DFT results

Ge4SSeTe2, nanosheet, +0.8% in-plane biaxial strain by HSE06@PBE => theoretical minimum direct energy gap 1.208 eV
ScIn3O6 (space group R3), strained +1.5% in shear between [1-100] and [11-20] by SCAN => theoretical minimum direct energy gap 2.603 eV
CaH4ZnO4, nanosheet by HSE06@PBE => theoretical minimum direct energy gap 4.730 eV
yttrium niobate (space group P-4m2) by PBE => theoretical minimum direct energy gap 2.086 eV; vs expt.: YNbO4 (C2/c): optical gap 4.4 eV (luminescence excitation spectrum)
elpasolite dipotassium sodium hexafluoroaluminate, -0.75% (111) biaxial strain by HSE06@PBE => theoretical minimum direct energy gap 9.138 eV
rhombohedral LaFeO3 (space group R-3c) by HSE06 => theoretical minimum direct energy gap 3.451 eV, largest local magnetic moment (spin contribution) 4.099 Bohr magnetons; vs expt.: LaFeO3 (orthorhombic perovskite, Pnma): ordered moment 4.6 μB (for Fe)
zincblende zinc telluride, +1.5% (001) biaxial strain by PBE => theoretical minimum direct energy gap 0.969 eV; vs expt.: unstrained ZnTe (F-43m): band gap 2.26 eV (298 K)
GeSi2O6 (space group C222), uniaxially strained by -0.5% along [001] by PBE0 => theoretical minimum direct energy gap 7.479 eV
Bi2Sb2S3Te3 (space group Cm) by HSE06@PBE => theoretical minimum direct energy gap 0.951 eV
Cd3In2GeO8 (space group Cm), +0.75% biaxial strain in the (001) plane by revPBE+D3(BJ) => theoretical minimum direct energy gap 0.532 eV
Ge3Sn (space group P-3m1), +1.6% (0001) biaxial strain by PBE0 (remark: doubtful: the step to a band edge, which was taken from another method's bands, may not hold here) => theoretical minimum direct energy gap 0.620 eV
lithium arsenide (space group P6_3/mmc), same cell size and shape as Li3Sb by r²SCAN => theoretical minimum direct energy gap 1.532 eV
Zn4CdSnO6 (space group R3) by HSE06@PBE => theoretical minimum direct energy gap 2.696 eV
InScAl2O6 (space group Cm) by HSEsol => theoretical minimum direct energy gap 4.366 eV
GaAlN2 (space group P3m1), -0.5% biaxial strain in the (0001) plane by PBEsol => theoretical minimum direct energy gap 2.863 eV
TiZrSrBaO6 (space group Pmm2), uniaxially strained by -0.75% along [001] by PBE => theoretical minimum direct energy gap 2.463 eV